First-principles data

| formula | space group | system | method | result | measured |
|---|---|---|---|---|---|
| karrooite (MgTi2O5) | Cmcm | - | r2SCAN | length of lattice vector a 3.729 Å; b lattice parameter 9.725 Å; c-axis length 10.01 Å | a = 3.745, b = 9.749, c = 9.991 Å (powder XRD, on the paper's own axes) |
| Zr5ZnSb3 | P63/mcm | Cd substituting for Zn, 1 in 4 | r2SCAN | length of lattice vector a 8.661 Å; c-axis length 5.872 Å; mean dopant-site bond length (CN = 8) 2.869 Å; relative change in volume per atom 0.910 % | - |
| Hf2Ge | I4/mcm | Ba substituting for Hf, 1 in 16 | r2SCAN | length of lattice vector a 6.675 Å; c-axis length 5.359 Å; mean dopant-site bond length (CN = 15) 3.321 Å; relative change in volume per atom 3.643 % | - |
| InGa<sub>4</sub>P<sub>4</sub>As | R3m | - | HSE06 | length of lattice vector a 3.955 Å; c-axis length 48.58 Å; density 4.487 g/cc; ⟨d<sub>NN</sub>⟩ 2.392 Å; smallest interatomic separation 2.358 Å | - |